Q: What does DFT-LDA give for NaMnBi [No. 129] (+0.75% equibiaxial strain in (110))?
A: The magnetic moment is 0.00 μB/atom.

Task: estimate the DFT (PBEsol) result for β-Fe₂PO₅ (at a pressure of 10 GPa).
Answer: magnetic moment 0.00 μB/atom

Q: What does DFT (PBEsol) give for olivine lithium iron arsenate [No. 62]?
A: The magnetic moment is 0.57 μB/atom.

Task: estimate the DFT (PBEsol) result for MnFeSi4 [I422] (on the lattice of MnFeGe4).
Answer: magnetic moment 0.39 μB/atom

Q: What does PBE+U give for Co₂SnPO₇ [No. 8]?
A: The magnetic moment is 0.00 μB/atom.

Q: What does DFT-LDA give for CuCoNi₂ [No. 187]?
A: The magnetic moment is 0.70 μB/atom.

Q: What does PBE+D3(BJ) give for Sr3Co2O5Cl2 [I4/mmm] (+1.5% uniaxial strain along [110]) (remark: doubtful)?
A: The magnetic moment is 0.32 μB/atom.

Q: What does DFT (PBE) give for CoPd [No. 187] (same cell size and shape as CoCu)?
A: The magnetic moment is 1.06 μB/atom.
In experiments on unstrained CoPd (alloy, Fm-3m), the saturation moment per atom is 1.165 μB (magnetic induction).

Task: estimate the LAK result for Fe₂PBi [No. 187] (at a pressure of 7.5 GPa).
Answer: magnetic moment 1.04 μB/atom

Task: estimate the DFT-LDA result for Mn₂PtPd₅ [No. 123] (+1.6% equibiaxial strain in (110)).
Answer: magnetic moment 1.06 μB/atom

Task: estimate the DFT (PBEsol) result for FeRu [P4/nmm].
Answer: magnetic moment 1.05 μB/atom

Task: estimate the SCAN result for MnFePt₆ [No. 123].
Answer: magnetic moment 1.16 μB/atom

Q: What does DFT (PBE) give for Sr₂ZrRuO₆ [No. 123]?
A: The magnetic moment is 0.20 μB/atom.

Q: What does optB86b-vdW give for Ti₃VS₅Se₃ [No. 156]?
A: The magnetic moment is 0.06 μB/atom.

Q: What does DFT (PBEsol) give for Fe₅B₂Si [No. 140]?
A: The magnetic moment is 0.97 μB/atom.
Experimentally, it has a saturation moment per atom of 1.133 μB (tetragonal Cr5B3 type, ceramic, 5 K, SQUID magnetometry).

Task: estimate the PBE+U result for orthorhombic gadolinium manganite.
Answer: magnetic moment 0.60 μB/atom

Q: What does DFT (PBEsol) give for NbV₃O₈ [No. 10]?
A: The magnetic moment is 0.33 μB/atom.

Q: What does DFT (PBE) give for Li₂MnV₃O₈ [No. 160] (same cell size and shape as Li₂MnNb₃O₈)?
A: The magnetic moment is 0.57 μB/atom.

Task: estimate the DFT (PBEsol) result for VWSe₅ [No. 31] (at a pressure of 2.5 GPa).
Answer: magnetic moment 0.14 μB/atom

Task: estimate the DFT (PBEsol) result for BaFe₂OS₂ [No. 59].
Answer: magnetic moment 1.32 μB/atom

Q: What does r²SCAN+rVV10 give for chromium niobate [No. 119]?
A: The magnetic moment is 0.50 μB/atom.

Task: estimate the hybrid DFT (HSE06) result for LaEuO₃ [No. 156].
Answer: magnetic moment 1.20 μB/atom

Q: What does DFT (PBEsol) give for tetragonal potassium chromium trifluoride?
A: The magnetic moment is 0.80 μB/atom.

Task: estimate the DFT (PBE) result for MnPtSb [F-43m].
Answer: magnetic moment 1.36 μB/atom
Measurements on it find a saturation moment per atom of 1.33 μB (C1_b half-Heusler).

Q: What does hybrid DFT (HSE06) give for Sr₂TiRuO₆ [No. 123] (at a pressure of 4.5 GPa)?
A: The magnetic moment is 0.20 μB/atom.

Task: estimate the DFT (PBE) result for NiHfO₃ [No. 148].
Answer: magnetic moment 0.40 μB/atom

Task: estimate the DFT (PBE) result for TaVO₄ [No. 65] (same cell size and shape as TaNbO₄).
Answer: magnetic moment 0.31 μB/atom

Q: What does DFT (PBE) give for MnCoPt₂ [No. 47]?
A: The magnetic moment is 0.00 μB/atom.

Q: What does RPBE give for Fe3Pd4Pt [I4/mmm]?
A: The magnetic moment is 1.36 μB/atom.

Q: What does DFT (PBEsol) give for inverse Heusler Mn₂CoSb?
A: The magnetic moment is 1.00 μB/atom.
As measured, it has a saturation moment per atom of 0.98 μB (polycrystal, 5 K, SQUID).

Q: What does LAK give for MnTiO₄ [No. 65]?
A: The magnetic moment is 0.00 μB/atom.

Task: estimate the DFT (PBEsol) result for Cu₂ZnSnO₄ [No. 164] (+0.75% equibiaxial strain in (0001)) (remark: doubtful).
Answer: magnetic moment 0.07 μB/atom